| Formula | Space group | System | measured | Method | Remark | Result |
|---|---|---|---|---|---|---|
| IrPdNi2Ge2 | P4mm | - | - | MACE-MPA-0 (machine-learned potential) | - | enthalpy of formation -0.31 eV atom⁻¹ |
| Cd3HgS4 | P-43m | - | - | DFT-r2SCAN | - | theoretical E_gap 1.05 eV |
| CsMgAgS2 | Cmme | +3% biaxial strain in the (010) plane, other dimensions held | - | r2SCAN+D3(BJ)-ATM+SOC | - | E_strain 8.879 meV atom⁻¹; mean in-plane stress σ∥ (positive = tensile) 1.633 GPa |
| BiInO3 | Pna21 | - | a = 5.955, b = 5.602, c = 8.386 Å (diffraction, on the paper's own axes) | DFT-r2SCAN | - | lattice constant a 5.965 Å; unit-cell parameter b 5.625 Å; c-axis lattice parameter 8.434 Å; density 8.727 g/cm3; mean nearest-neighbour (NN) spacing 2.157 Å; minimum distance from In to its nearest neighbors 2.140 Å |
| HgTe | P42/mnm | +1.5% biaxial strain in the (001) plane | unstrained HgTe (F-43m): volume 34.01 Å³/atom (diffraction) | DFT-r2SCAN | - | volume 38.2 Å^3/atom |
| LuRu2 | Fd-3m | - | - | DFT-PBEsol | without LO-TO splitting | highest-frequency Γ mode without LO–TO splitting 281 cm^-1 |
| WTaGe2Si2 | Amm2 | - | - | DFT-PBEsol | - | compression modulus 194 GPa |
| LaScO3 | R-3 | - | LaScO3 (Pnma): refractive index 2.11 (film, ellipsometry at 400 nm) | DFT-PBEsol | - | average ε∞ 4.815; n_avg (long-wavelength limit, mean over directions) 2.194; optical birefringence (extraordinary minus ordinary) -0.049 |
| ZrNiCuAl | F-43m | - | - | DFT-r2SCAN | - | electron-phonon mass enhancement parameter λ 0.424; 300 K electron mean free path 4.939 nm |
| WRu2Ni | P4/mmm | - | - | optB86b-vdW | - | near-Fermi-level density of states (DOS, window half-width ≈ 0.4 eV) 0.731 states/eV per atom |
| Sc2S | P4/nmm | +1.5% biaxial strain in the (100) plane | - | HISS | - | theoretical E_gap 0.00 eV |
| Sc2O2S | P-3m1 | - | - | DFT-PBEsol | - | average electron effective mass 0.78 m0 |
| Au2ZnSnS4 | I-42m | - | - | vdW-DF3-opt2 | - | volume 22.7 Å^3/atom |
| Au2AgAl | Immm | - | - | DFT-PBEsol | - | compression modulus 140 GPa |
| HfGe2TiO8 | Cmmm | - | - | DFT-PBEsol | - | enthalpy of formation -2.55 eV atom⁻¹ |
| ZnGaAlS3O | P1 | - | - | HISS | - | reciprocal of the direction-averaged inverse hole effective mass 1.071 m0; modulus of rigidity (Hill average) 35.44 GPa; Hill-averaged Young's modulus 90.37 GPa; max. Γ phonon freq. (computed cell) 725.7 cm^-1; ΔH_mix relative to ZnGaAlS4 (I-4) and ZnGaAlO4 (I-4) 44.80 meV atom⁻¹; VRH Poisson's ratio 0.275 |
| MoPt2Au2 | P-3m1 | +2% uniaxial strain along [1-100] | - | MACE-MPA-0 (machine-learned potential) | - | volume 16.6 Å^3/atom |
| Ag2Cu2InSn | I4mm | - | - | MACE-MPA-0 (machine-learned potential) | - | softest optical mode frequency at q = 0 (negative if unstable) 54.23 cm^-1 |
| FeNi3 | P4/mmm | - | - | DFT-r2SCAN | not the ground state; doubtful | max. Γ phonon freq. (computed cell) 292.0 cm^-1 |
| WVSi2 | P-6m2 | - | - | SCAN | - | theoretical E_gap 0.00 eV |
| TiAuIn | F-43m | - | - | TPSSh | - | theoretical minimum direct band gap 1.103 eV |
| Ba2SrAs2 | P-3m1 | - | - | DFT-r2SCAN | - | volume 36.6 Å^3/atom |
| Fe2Si | P-3m1 | - | - | DFT-HSE06 | doubtful: the cells may be in different spin or electronic states, so their differences needn't come from the stated change; without LO-TO splitting | highest-frequency Γ mode without LO–TO splitting 331 cm^-1 |
| ZrNbAs | I4/mmm | -1.6% biaxial strain in the (001) plane | - | DFT-PBEsol | - | volume 17.6 Å^3/atom |
| MgTlP | P4/nmm | - | - | DFT-r2SCAN | - | density 5.985 g/cm3; average distance from the P site to its 9 nearest neighbors 3.034 Å |
| Ca4OS3 | Pmn21 | - | - | SevenNet-l3i5 (machine-learned potential) | - | volume 25.4 Å^3/atom |
| ScLiS2 | P3m1 | - | - | DFT-r2SCAN | - | enthalpy of formation -2.02 eV atom⁻¹ |
| Sr2AuSb | Fm-3m | - | - | PET-OMAD-S (machine-learned potential) | - | longitudinal sound speed in the polycrystalline material 3.239 km s⁻¹; shear sound speed (polycrystalline) 1.851 km s⁻¹; θD from elastic constants 199.0 K |
| LiZn2ScSe4 | I-42m | - | - | DFT-r2SCAN | - | average electron effective mass 0.61 m0 |
| BaYSe2F | P4/mmm | - | - | AM05 | - | reciprocal of the direction-averaged inverse hole effective mass 0.434 m0 |
| Sr2PdPtH8 | C2/m | - | - | DFT-HSE06 | - | theoretical E_gap 2.41 eV |
| Cs3Rb3H3Br2Cl | Cm | - | - | PET-MAD-S 1.6 (machine-learned potential) | - | enthalpy of formation -1.19 eV atom⁻¹ |